- Zr2HfN4 (space group Cmcm, no. 63): r2SCAN with independent particles and HSE06's gap, where absorption reaches 1 per μm (remark: by direct transitions alone, 0.80 eV above the indirect gap) optical absorption edge taken at α = 1 μm⁻¹ 1.52 eV
- LuTiO3F (space group P21/c), no spin: r²SCAN theoretical density 7.02 g/cm³, cohesive energy of the solid 6.81 eV/atom
- Al2CaSb2O7 (space group R32, no. 155): phonons at Γ and the response to a field (r2SCAN) static relative permittivity supplied to AMSET 8.2, effective PO phonon energy ħω_PO 51 meV
- Bi5S7 (space group C2/m), (10-1) surface: r2SCAN+rVV10 (remark: perhaps lowered by a distortion) E_surf 0.40 J/m^2
- Heusler Ni2MgSb: G₀W₀@r2SCAN G0W0 electron lifetime at 2 eV 12.9 fs, inelastic mean free path of electrons at 2 eV from one-shot GW 9.1 nm, inelastic mean free path of electrons at 5 eV from one-shot GW 3.3 nm, G0W0 quasiparticle lifetime of holes 2 eV below the Fermi level 3.2 fs, hole IMFP at 2 eV (G0W0) 0.44 nm
- GaTb3O6 (space group Cmc2_1, no. 36): an optimally tuned hybrid (PBE-based) (remark: 4f levels left out) computed E_g,dir − E_g,fund (OT hybrid functional) 0.15 eV, tuned short-range Hartree–Fock exchange fraction 26.6 %, spatial spread of the Wannier orbital on which the hybrid functional is tuned 1.41 Å²
- β-iron monoboride (space group Pnma, no. 62): r²SCAN V/N 8.1 Å^3/atom [lab value: volume = 8.23 Å³/atom (300 K, diffraction)]
- cinnabar-type mercuric selenide, (11-20) slab: r²SCAN E_surf 0.18 J/m^2
- Co9Mg2Ho (space group R-3m, no. 166), (11-20) slab: r²SCAN work function 4.01 eV
- Cu2ZrSc3 (space group P4/mmm, no. 123): r2SCAN+rVV10, with independent particles film k at 248 nm 2.12, n (film, λ = 248 nm) 1.68
- CrGeO4 (space group I4_1md, no. 109): r2SCAN+U formation energy from the elements -1.98 eV/atom
- FeCa2O3Br (space group P4/nmm, no. 129): r²SCAN K_0 42 GPa
- HfGeTe (space group P4/nmm, no. 129): vdW-DF-cx computed energy gap 0.00 eV
- Cd2MgS3 (space group Cmc2_1, no. 36): a model fitted to full electron-phonon transport (PBEsol, on bands fitted to HSE06's, with spin-orbit coupling) p-type PF_max (averaged over directions, model fitted to full electron-phonon matrix elements) 7.7 μW/(cm K²)
- Sn2AgTh (space group P4/mmm, no. 123), (1 1 1) slab: r²SCAN E_surf 0.81 J/m^2
- Cd3Na (space group Fm-3m, no. 225), (2 1 1) slab: r2SCAN+rVV10 E_surf 0.68 J/m^2
- defect chalcopyrite mercury gallium telluride, bands: hse06, direction: fastest, kelvin: 300, field: 20, length: 50, height: 0.17: ensemble Monte Carlo (on r2SCAN's valleys corrected by HSE06, with an input set by hand) (remark: with an input chosen by hand) μ_e along the field (Monte Carlo) 650 cm2/V·s
- RuMo6Ti (space group P4/mmm, no. 123): r²SCAN theoretical density 9.71 g/cm³, ΔE vs. competing phases 233 meV/atom, cohesive energy of the solid 5.57 eV/atom, D(E_F) 0.81 per eV per atom
- Ba2HfSnO6 (space group Fm-3m), (100) surface: r²SCAN E_surf 1.23 J/m^2
- SnCrTlS4 (space group Pm, no. 6): HSE computed energy gap 1.23 eV
- Zn4Se3S (space group P-43m, no. 215): r²SCAN net spin moment 0.00 μB/atom
- LuWO4 (space group P-1): r2SCAN+U+rVV10 theoretical density 9.56 g/cm³, ΔE vs. competing phases 110 meV/atom
- TaSe4 (space group P4/mcc, no. 124): r2SCAN+rVV10 net spin moment 0.00 μB/atom
- cubic double perovskite barium magnesium tungstate: r2SCAN0 V/N 13.1 Å^3/atom [lab value: volume = 13.32 Å³/atom (diffraction)]
- rock-salt lead polonide, (1 1 1) slab: r2SCAN+rVV10 E_surf 0.44 J/m^2
- ZrHf4N4 (space group I4/m, no. 87): r²SCAN modulus of rigidity 128 GPa, E-modulus 326 GPa
- Al12Re (space group Im-3, no. 204): r²SCAN V/N 16.1 Å^3/atom
- sinhalite (AlMgBO4), (1 1 0) slab: r²SCAN E_surf 1.56 J/m^2
- Cu2GeSeS2 (space group Cc, no. 9), temperature: 300: HSE HSE06 BTE lattice thermal conductivity κ_L in the best-conducting direction at 300 K 2.68 W/m-K, isotropic average of κ_l at 300 K in the absence of isotopic disorder (HSE06 Boltzmann transport calculation) 2.29 W/m-K, proportion of heat-carrying phonon scattering due to 4-phonon interactions at 300 K (Peierls-Boltzmann equation, HSE06 hybrid functional) 13.4 %, κ-weighted median phonon MFP (HSE06, BTE, 300 K) 79.2 nm, κ_lat (a axis, 300 K, HSE06 BTE) 2.41 W/m-K, phononic thermal conductivity κ_ph parallel to the crystallographic b axis at 300 K from the BTE at the HSE06 level 2.13 W/m-K
- Nb3HfC4 (space group Cmmm, no. 65): r²SCAN formation energy from the elements -0.76 eV/atom
- Ni2SrF6 (space group P-31m, no. 162), temperature: 300: Boltzmann equation in the hybrid HSE06 (remark: without scattering by spins) mean phonon thermal conductivity at 300 K from Boltzmann transport with the HSE06 hybrid functional 5.01 W/m-K, smallest principal value of the HSE06 BTE lattice thermal conductivity tensor at 300 K 3.99 W/m-K, ratio of κ_L along the most conductive direction to that along the least conductive at 300 K (Boltzmann transport, HSE06) 1.38
- AlW (space group Pm-3m, no. 221): r²SCAN (remark: the magnetic order is undecided) largest atomic magnetic moment 0.48 μ_B, magnetization 0.00 T, modulus of the electron spin polarization P(E_F) 0.00 %, FM stabilisation energy against the most favourable competing order -3 meV per magnetic atom